crystal	space group	system	measured	functional	remark	computed energy gap [eV]
Au2Zn2In(100) slab	P4/mbm	11.7 Å thick film	-	HISS+SOC	-	0.00
ordered W0.6Mo0.4SSe	Cm	2D sheet, 2 layers thick	-	HSE06+D3(BJ)	-	1.72
Zr6C5	C2/m	-	-	DFT-r2SCAN	-	0.00
Sc2PdCu(110) slab	P4/mmm	6.9 Å thick film	-	DFT-r2SCAN	-	0.00
NaP(001) slab	P2_12_12_1	5.0 Å thick film	-	r²SCAN+rVV10	-	1.55
Mg5TiIr6	-	(001) film, about 13 Å thick ({110} on the underlying cubic axes), with Cd for the outermost Mg	-	DFT-HSE06	-	0.00
ZrCoGe(001) slab	Pnma	10.7 Å thick film	-	DFT-PBEsol	-	0.00
ordered KHgAs0.5Sb0.5(11-20) slab	P3m1	9.3 Å thick film	-	DFT-HSE06	-	1.46
HfNb2C3(10-10) slab	P-3m1	11.0 Å thick film	-	DFT-r2SCAN	-	0.00
Rh2InSn	-	(100)-oriented slab, ≈9-Å-thick layer, film plane {110} in the underlying cubic frame, outermost In exchanged for Mg	-	DFT-PBEsol	-	0.00
ordered MoS0.5Se0.5Te	Cm	2D sheet, 1L	-	r²SCAN+D3(BJ)	-	1.37
PdNiSb4	P2_1/c	-	-	DFT-HSE06	-	0.00
W2Mo2Co(010) slab	Cm	6.3 Å thick film	-	PBEsol+DMFT	-	0.00
CdHgZn3Te5	Cm	-	-	HSE12s	-	1.53
half-Heusler ThRhSb(110) slab	-	7.0 Å thick film	-	DFT-HSE06	-	0.30
HfSe3	P2_1/m	2D sheet, 3 layers thick	bulk HfSe3 (P21/m): band gap = 1.02 eV	rVV10	doubtful: the gap is so narrow that the bands may be crossed or inverted	0.12
SrCu4Ga4	I4/m	-	-	DFT-HSE06	-	0.00
ordered Mg0.4Cd0.4Hg0.2S(010) slab	Cm	6.1 Å thick film	-	HISS	-	3.44
Cu2GeS3	Imm2	(010) surface, 5.5 Å film	bulk Cu2GeS3 (Cc): band gap = 1.59 eV (exciton photoluminescence)	DFT-HSE06	-	0.94
SrHfO3	Ima2	-	SrHfO3 (cubic perovskite, Pm-3m): band gap = 6.1 eV	DFT-HSE06	-	4.74
Mn3PtNi4	C2/m	-	-	PBEsol+DMFT	-	0.00
GeTiO4	Pmmm	-	-	evGW0@r²SCAN	-	3.66
NbV4W5(110) slab	P4/mmm	6.5 Å thick film	-	DFT-r2SCAN	-	0.00
L21 HfPd2Sn(110) slab	-	4.6 Å thick film	-	DFT-HSE06	-	0.00